In the lab, AgN2Ta (R-3m) shows a = 3.141, c = 18.81 Å (powder).
Q: What does DFT-r2SCAN give for delafossite AgN2Ta?
A: The ρ is 9.764 g/cc, the average nearest-neighbor distance is 2.098 angstrom, the cell length a is 3.142 angstrom, the cell parameter along the c axis is 18.90 angstrom and the average Ag-site bond length (2 nearest neighbors) is 2.098 angstrom.